Formula; Symmetry; Case; Functional; Remark; Result; experimental value
InGa3Se3S; P3m1, no. 156; -; PBE+D3; -; "calculated largest spacing between adjacent energy levels near the Fermi level 0.702 eV; calculated energy gap between occupied and unoccupied states 0.702 eV"; -
rock salt barium oxide; -; neutral missing O atom, 32-atom cell; LAK; doubtful: the moment doesn't fit the electron count, so bands are partly filled on this k-mesh; "calculated largest spacing between adjacent energy levels near the Fermi level 1.213 eV; calculated energy gap between occupied and unoccupied states 0.000 eV"; undoped BaO (Fm-3m): band gap = 3.8 eV
calcium cadmium molybdenum oxide (CaCdMo2O8); I-4, no. 82; -; DFT-HSE06; -; "calculated largest spacing between adjacent energy levels near the Fermi level 4.129 eV; calculated energy gap between occupied and unoccupied states 4.129 eV"; -
magnesium cadmium zinc oxide (Mg3CdZn2O6); P3m1, no. 156; -; rSCAN; -; "calculated largest spacing between adjacent energy levels near the Fermi level 2.185 eV; calculated energy gap between occupied and unoccupied states 2.185 eV"; -
magnesium cadmium zinc selenide (Mg3Cd2ZnSe6); Cm, no. 8; P substituting for Se (site 5 of 6), 5.56% P; DFT-PBEsol; -; "calculated largest spacing between adjacent energy levels near the Fermi level 1.198 eV; calculated energy gap between occupied and unoccupied states 0.000 eV"; -
tin monoxide; -; F substituting for O in a sheet, 1 in 18; DFT-PBEsol; -; "calculated largest spacing between adjacent energy levels near the Fermi level 2.647 eV; calculated energy gap between occupied and unoccupied states 0.000 eV"; -
Hf3TiO8; P-43m; -; DFT-PBEsol; -; "calculated largest spacing between adjacent energy levels near the Fermi level 3.458 eV; calculated energy gap between occupied and unoccupied states 3.458 eV"; -
WMoS4; P-3m1; neutral S interstitial, 48-atom cell; DFT-HSE06; -; "calculated largest spacing between adjacent energy levels near the Fermi level 0.786 eV; calculated energy gap between occupied and unoccupied states 0.786 eV"; undoped WMoS4 (alloy, P63/mmc): band gap = 1.4 eV (photoluminescence at ambient conditions)
Li3CrO4; Pmn21; neutral Li-on-Cr antisite, 32-atom cell; DFT-r2SCAN; -; "calculated largest spacing between adjacent energy levels near the Fermi level 0.711 eV; calculated energy gap between occupied and unoccupied states 0.711 eV"; -
orthorhombic tridymite (silica); C2221, no. 20; -; HSE06@PBE; -; "calculated largest spacing between adjacent energy levels near the Fermi level 7.412 eV; calculated energy gap between occupied and unoccupied states 7.412 eV"; SiO2 (phase not stated): band gap = 9.0 eV (indirect)
SnSi3C4; P-43m, no. 215; neutral antisite Si on the C sublattice, 32-atom cell; HSE06+D3(BJ); -; "calculated largest spacing between adjacent energy levels near the Fermi level 1.425 eV; calculated energy gap between occupied and unoccupied states 1.425 eV"; -
silver iron molybdenum oxide (AgFeMo2O8); P2, no. 3; neutral Cu interstitial, 24-atom cell; DFT-HSE06; "not the ground state; doubtful"; calculated largest spacing between adjacent energy levels near the Fermi level 0.930 eV; -
GeSi3O8; C2; neutral Si vacancy (site 2 of 2), 24-atom cell; HSE06@PBE; -; "calculated largest spacing between adjacent energy levels near the Fermi level 2.731 eV; calculated energy gap between occupied and unoccupied states 2.436 eV; total spin magnetic moment of the cell 4 μB; highest spin magnetic moment among all atomic sites 0.588 μB"; -
cadmium zinc aluminum oxide (CdZnAl4O8); Cm, no. 8; -; HSE06+D3(BJ); -; "calculated largest spacing between adjacent energy levels near the Fermi level 3.681 eV; calculated energy gap between occupied and unoccupied states 3.681 eV"; -
Ge3Si3N8; Cc, no. 9; Al substituting for Ge (site 3 of 3), 1 in 6; DFT-r2SCAN; -; "calculated largest spacing between adjacent energy levels near the Fermi level 3.634 eV; calculated energy gap between occupied and unoccupied states 0.000 eV"; -
Ga2SeS; -; 2D slab; DFT-HSE06; -; "calculated largest spacing between adjacent energy levels near the Fermi level 3.171 eV; calculated energy gap between occupied and unoccupied states 3.171 eV"; -
H2CdGeO4; Pm, no. 6; neutral missing Cd atom, 32-atom cell; DFT-PBEsol; -; "calculated largest spacing between adjacent energy levels near the Fermi level 2.052 eV; calculated energy gap between occupied and unoccupied states 0.000 eV"; -
alpha-cristobalite-like carbon dioxide; P41212, no. 92; B substituting for C, 25% B; DFT-PBEsol; -; "calculated largest spacing between adjacent energy levels near the Fermi level 6.557 eV; calculated energy gap between occupied and unoccupied states 0.000 eV"; -
Li3SrGaTe4; P-43m; -; PBE0; -; "calculated largest spacing between adjacent energy levels near the Fermi level 2.448 eV; calculated energy gap between occupied and unoccupied states 2.448 eV"; -
lithium chromium oxide; C2/m, no. 12; neutral missing O atom, 32-atom cell; DFT-PBE; -; "calculated largest spacing between adjacent energy levels near the Fermi level 1.279 eV; calculated energy gap between occupied and unoccupied states 1.279 eV"; -
barium scandium tantalum oxide (Ba2ScTaO6); Amm2, no. 38; -; RPBE; -; "calculated largest spacing between adjacent energy levels near the Fermi level 1.728 eV; calculated energy gap between occupied and unoccupied states 1.728 eV"; Ba2ScTaO6 (Fm-3m): band gap = 4.66 eV (powder, diffuse reflectance)
MgZn2O3; Imm2; neutral O vacancy (site 1 of 3), under +1% of biaxial strain in the (100) plane ({110} on the underlying cubic axes), 30-atom cell; HSE06@PBE; -; "calculated largest spacing between adjacent energy levels near the Fermi level 3.289 eV; calculated energy gap between occupied and unoccupied states 3.289 eV"; MgZn2O3 (alloy, P63mc): band gap = 3.99 eV (film, optical transmission)
W2MoS5Se; -; Br substituting for S (site 4 of 5) in a sheet, 1 in 15; HSE06@PBE; -; "calculated largest spacing between adjacent energy levels near the Fermi level 1.178 eV; calculated energy gap between occupied and unoccupied states 0.652 eV; total spin magnetic moment of the cell 1 μB; highest spin magnetic moment among all atomic sites 0.359 μB"; -
HfZrGe2O8; C2, no. 5; -; DFT-PBEsol; doubtful: it relaxed to a cell whose proportions differ from the given one's by over 8%; "calculated largest spacing between adjacent energy levels near the Fermi level 4.041 eV; calculated energy gap between occupied and unoccupied states 4.041 eV"; -
2H-MoSe2; P63/mmc; neutral Se-on-Mo antisite, 24-atom cell; DFT-HSE06; doubtful; "calculated largest spacing between adjacent energy levels near the Fermi level 0.471 eV; total spin magnetic moment of the cell 0.500 μB; highest spin magnetic moment among all atomic sites 0.178 μB"; undoped MoSe2 (P63/mmc): band gap = 1.1 eV (indirect)
Ga3Sb2As; Imm2, no. 44; neutral H interstitial, 30-atom cell; DFT-r2SCAN; -; "calculated largest spacing between adjacent energy levels near the Fermi level 0.376 eV; calculated energy gap between occupied and unoccupied states 0.000 eV"; -
LiNbO3-type lithium tantalate; -; -; HSE06@PBE; -; "calculated largest spacing between adjacent energy levels near the Fermi level 5.602 eV; calculated energy gap between occupied and unoccupied states 5.602 eV"; band gap = 4.7 eV
chalcopyrite magnesium silicon phosphide; -; -; HSE06@PBE; -; "calculated largest spacing between adjacent energy levels near the Fermi level 2.031 eV; calculated energy gap between occupied and unoccupied states 2.031 eV"; band gap = 2.03 eV (chalcopyrite, 298 K, pseudodirect, E perpendicular to c, photoconductivity)
sodium zinc sulfide (Na2ZnS2); Ibam, no. 72; -; DFT-PBE; -; "calculated largest spacing between adjacent energy levels near the Fermi level 2.376 eV; calculated energy gap between occupied and unoccupied states 2.376 eV"; -
barium orthotitanate; I4/mmm, no. 139; neutral missing Ba atom, 35-atom cell; DFT-PBE; -; "calculated largest spacing between adjacent energy levels near the Fermi level 1.892 eV; calculated energy gap between occupied and unoccupied states 0.000 eV"; -
strontium zirconium titanium oxide (Sr2ZrTiO6); I4/m, no. 87; F substituting for O (4-fold site), 16.7% F; DFT-HSE06; -; "calculated largest spacing between adjacent energy levels near the Fermi level 2.785 eV; calculated energy gap between occupied and unoccupied states 1.292 eV; total spin magnetic moment of the cell 0.999 μB; highest spin magnetic moment among all atomic sites 0.830 μB"; -
Ga5AlAs4Sb2; P1, no. 1; neutral missing Ga atom (site 4 of 5), 24-atom cell; DFT (LDA); -; "calculated largest spacing between adjacent energy levels near the Fermi level 0.291 eV; calculated energy gap between occupied and unoccupied states 0.000 eV"; -